Computed values

According to GGA-PBE, trigonal CNTa2Ti4 (P-3m1) has a density of states within about 0.2 eV of the Fermi energy of 1.014 states/eV per atom.

At the GFN1-xTB (tight binding) level, Ti3SeS2 (Cm) (+1.6% uniaxial strain along [100], other dimensions held) shows a density of states within about 0.2 eV of the Fermi energy of 2.089 states/eV per atom.

At the GGA-PBE level, rock-salt TiN (Fm-3m) (+1% biaxial strain in the (001) plane) shows a density of states within about 0.2 eV of the Fermi energy of 0.416 states/eV per atom and a mean magnitude of the group velocity on the Fermi surface of 7.130 10⁵ m/s.

At the GGA-PBEsol level, orthorhombic AgAlCuPt (Pmmm) (pressure: 3 GPa) shows a density of states within about 0.2 eV of the Fermi energy of 0.366 states/eV per atom and a mean magnitude of the group velocity on the Fermi surface of 7.101 10⁵ m/s.

At the revPBE level, B2 AlRu shows a density of states within about 0.2 eV of the Fermi energy of 0.831 states/eV per atom, a mean magnitude of the group velocity on the Fermi surface of 5.330 10⁵ m/s, an isotropic shear modulus μ (Hill approximation) of 105.1 GPa, an E_Hill of 267.6 GPa, an elastic stiffness constant C11 of 305.3 GPa and an elastic stiffness constant C12 of 141.9 GPa. In experiments on it, the shear modulus is 106 GPa (polycrystal, experimental column of Table 8) and the Young's modulus is 267 GPa.

At the GGA-PBEsol level, tetragonal BaGa2Li2 (I4/mmm) shows a density of states within about 0.2 eV of the Fermi energy of 0.392 states/eV per atom.

At the LAK level, LaTe3 (Cmcm) (+2% uniaxial strain along [010]) shows a density of states within about 0.2 eV of the Fermi energy of 0.185 states/eV per atom.

According to GGA-PBE, rhombohedral C2Hf5N3 (R-3m) (biaxial ε_∥ = +1.2%, (0001) plane) has a density of states within about 0.2 eV of the Fermi energy of 0.229 states/eV per atom, a strain-induced change in total energy of 5.690 meV per atom and a mean in-plane stress σ_∥ (positive = tensile) of 6.275 GPa.

According to GGA-PBE, tetragonal Ge5HfSi4 (I-4m2) has a density of states within about 0.2 eV of the Fermi energy of 0.230 states/eV per atom.

At the GGA-PBE level, tetragonal ordered W0.5Mo0.5O3 (P4/mmm) (pressure: 5 GPa) shows a density of states within about 0.2 eV of the Fermi energy of 0.113 states/eV per atom.

At the revPBE level, PdPt3Ge2Si2 (Pm) (+2.4% biaxial strain in the (001) plane) shows a density of states within about 0.2 eV of the Fermi energy of 0.257 states/eV per atom.

According to WC, orthorhombic Lu2NbSc (Pmm2) (cell parameters taken from Y2ScNb) has a density of states within about 0.2 eV of the Fermi energy of 1.161 states/eV per atom and a mean magnitude of the group velocity on the Fermi surface of 2.241 10⁵ m/s.

At the GGA-PBE level, rock-salt TiC (Fm-3m) (+1% uniaxial strain along [001]) shows a density of states within about 0.2 eV of the Fermi energy of 0.152 states/eV per atom, a mean magnitude of the group velocity on the Fermi surface of 5.608 10⁵ m/s, a strain-induced change in total energy of 1.351 meV per atom and a uniaxial stress (tension positive) of 4.359 GPa.

At the revTPSS level, hexagonal InNi2 (remark: doubtful) shows a density of states within about 0.2 eV of the Fermi energy of 0.666 states/eV per atom.

According to r²SCAN, tetragonal MoNa2O6Ti (P4/mmm) has a density of states within about 0.2 eV of the Fermi energy of 0.076 states/eV per atom.

At the PW91 level, hexagonal B2Ti (P6/mmm) (cell parameters taken from HfB2) shows a density of states within about 0.2 eV of the Fermi energy of 0.155 states/eV per atom and a mean magnitude of the group velocity on the Fermi surface of 4.256 10⁵ m/s.